DFT results

In the lab, FeAsO4 (monoclinic, P21/c) shows a density of 4.32 g/cm³ (single crystal, specific gravity). With r2SCAN+U, we obtain for ferric arsenate (FeAsO$_4$) (Pc, #7) a volumetric mass density of 3.16 g/cm3 and an E$_{compound}$ − E$_{competing}$ phases of 42 meV atom⁻¹. With HSE06, we obtain for AuLi$_2$F$_5$ (I4/mcm, #140) a calculated energy band gap of 4.00 eV. Calculations on iron(III) tantalate (FeTaO$_4$) (C2/m, #12) with r2SCAN yield a calculated energy band gap of 1.94 eV. With r2SCAN, we obtain for VPbKO$_4$ (P2$_1$, #4) (ISPIN = 1) a formation energy from the elements of -2.18 eV per atom. Calculations on ZnCdCa (Imm2, #44) with r2SCAN yield a calculated energy band gap of 0.00 eV. With HSE06, we obtain for IrIBr$_2$ (C2/m, #12) a calculated energy band gap of 2.30 eV. Experiment gives SrSO4 (Pnma) a volume of 12.78 Å³/atom (diffraction). With r2SCAN, we obtain for barite-type strontium sulfate a V/N of 12.8 Å³/atom. With PET-OMat, harmonic (on a structure that the potential relaxed and DFT didn't), we obtain for NiMnAs (P4/nmm, #129) (element: Ni) a lowest zone-center optical phonon frequency (MLIP, imaginary shown as negative) of 93 cm^-1, a MLIP highest zone-center phonon frequency without the non-analytical correction of 268 cm^-1, a lowest cell-doubling zone-boundary phonon frequency (MLIP, imaginary modes shown as negative) of 38 cm^-1, a largest imaginary phonon frequency from a machine-learning potential (given as negative, 0 if none) of 0 cm^-1, a highest phonon frequency from a machine-learned interatomic potential of 289 cm^-1 and a mean phonon frequency ⟨ω⟩ (MLIP) of 167 cm^-1. In experiments on CrF3 (hexagonal, R-3c), the formation enthalpy is -1159 kJ/mol (298 K). With r2SCAN+U, we obtain for chromium(III) fluoride (CrF$_3$) (I4$_1$32, #214) a formation energy from the elements of -2.94 eV per atom. With r2SCAN, we obtain for SnCo$_4$Mn$_3$ (Im$\bar{3}$m, #229) a volumetric mass density of 8.71 g/cm3, an atomisation energy per atom of 4.06 eV per atom and a total density of states (TDOS) at E$_F$ of 0.50 per eV per atom. Calculations on Mg$_3$IBr$_5$ (P31m, #157) with HSE06 yield a calculated energy band gap of 5.29 eV. With r2SCAN, we obtain for MgAs2O6 (P-31m) a magnetic moment per atom of 0.00 μB per atom. Calculations on NiMn$_2$B$_2$O$_6$ (P2$_1$2$_1$2, #18) with r2SCAN+U yield a largest atomic magnetic moment of 4.24 μB, a J$_s$ of 0.00 T and a magnetic energy difference ΔE = E$_{other}$ − E$_{FM}$ (lowest-energy other order) of -12.5 meV per magnetic atom. With HSE06, we obtain for NbTaH2Se4 (#187) a calculated min. direct gap of 2.57 eV. With r2SCAN, we obtain for TaSCl (R3m, #160) a volumetric mass density of 6.59 g/cm3, an E$_{compound}$ − E$_{competing}$ phases of 46 meV atom⁻¹ and an atomisation energy per atom of 5.36 eV per atom. With r2SCAN, we obtain for AgCoCl3 (R-3c) a largest atomic magnetic moment of 2.56 μB, a J$_s$ of 0.00 T and a magnetic energy difference ΔE = E$_{other}$ − E$_{FM}$ (lowest-energy other order) of -66 meV per magnetic atom. Calculations on TaSF2 (P4/mmm) with PBE yield a calculated energy band gap of 0.00 eV. With r2SCAN+rVV10, we obtain for HfBaSe$_3$ (Pnma, #62) a formation energy from the elements of -1.91 eV per atom. Calculations on LuPdZn2 (Fm-3m) with r2SCAN yield a formation energy from the elements of -0.51 eV per atom. With r2SCANh, we obtain for TiGdNaGeO$_6$ (Pc, #7) a V/N of 10.6 Å³/atom. When ZnI2 (I41/acd) is measured, the band gap is 4.75 eV. Calculations on zinc iodide (ZnI$_2$) (P6$_3$mc, #186) with HSE06 yield a calculated energy band gap of 1.86 eV. With r2SCAN, we obtain for Sn$_2$Sc$_3$ (Pnma, #62) a formation energy from the elements of -0.63 eV per atom. Calculations on Sn$_4$SrCs$_2$ (I4/mcm, #140) with PBE yield a volumetric mass density of 4.54 g/cm3, an E$_{compound}$ − E$_{competing}$ phases of 61 meV atom⁻¹, an atomisation energy per atom of 2.60 eV per atom and a total density of states (TDOS) at E$_F$ of 0.13 per eV per atom. With r2SCAN, we obtain for MnRb$_2$Br$_4$ (I4/mmm, #139) a largest atomic magnetic moment of 4.46 μB, a J$_s$ of 0.00 T and a magnetic energy difference ΔE = E$_{other}$ − E$_{FM}$ (lowest-energy other order) of -46 meV per magnetic atom. In experiments on NiO (Fm-3m), the band gap is 4.0 eV (rock-salt, approximate, gap for the d states). With PBE+U, we obtain for NiO (Fm-3m) a calculated energy band gap of 2.77 eV. With r2SCAN+rVV10, we obtain for europium(II) carbonate (EuCO$_3$) (R32, #155) a volumetric mass density of 5.00 g/cm3, an E$_{compound}$ − E$_{competing}$ phases of 72 meV atom⁻¹ and an atomisation energy per atom of 6.10 eV per atom. With the learned potential PET-OMATPES, at its own relaxed structure and not DFT's, we obtain for Fe4W7N12 (P-31m) a volume V after geometry optimisation with a machine-learned force field of 10.53 Å³/atom, a formation energy from a machine learning potential at its own optimized geometries of -0.321 eV per atom and an energy relative to competing phases from a machine-learning potential at its own optimized geometries of 98 meV atom⁻¹. With HSE06, we obtain for CuYPbSe$_3$ (Cmcm, #63) a calculated min. direct gap of 2.16 eV. With PBE, we obtain for cherepanovite (rhodium monoarsenide) a magnetic moment per atom of 0.00 μB per atom. Calculations on YLiTe$_2$ (R$\bar{3}$m, #166) with r2SCAN yield a magnetic moment per atom of 0.00 μB per atom. Calculations on AlReGe (P4/nmm, #129) with r2SCAN yield a formation energy from the elements of -0.22 eV per atom. Calculations on MoCsF$_4$ (C2, #5) with r2SCAN yield a largest atomic magnetic moment of 1.18 μB, a J$_s$ of 0.00 T and a magnetic energy difference ΔE = E$_{other}$ − E$_{FM}$ (lowest-energy other order) of -179 meV per magnetic atom.